Compound & Space group & Theory & Static dielectric constant & observed \\
\hline
MgSnAsP & #24 & HSEsol & 10.9 & - \\
CuGaSi2P4 & #121 & HSE06+D3 & 11.3 & - \\
Ga2AlAs3 & C2 & HSEsol & 11.7 & - \\
NaTaO3 & R3c & r2SCAN & 87.4 & NaTaO3 (Pnma): static permittivity = 113.8 (polycrystal, microwave measurement at 3.52 GHz) \\
BiTaO4 & Pnna & r2SCANh & 53.6 & BiTaO4 (phase not stated): static permittivity = 43.5 (ceramic, microwave frequency) \\
GaSe & #58 & r2SCANh & 10.8 & GaSe (ε, P-6m2): static permittivity = 9.54 (in the basal plane, infrared reflectivity) \\
InPa3N6 & #36 & r2SCANh & 36.0 & - \\
Bi2VTe4 & #166 & r2SCAN+rVV10, with PBEsol+U's ε∞ & 65.2 & - \\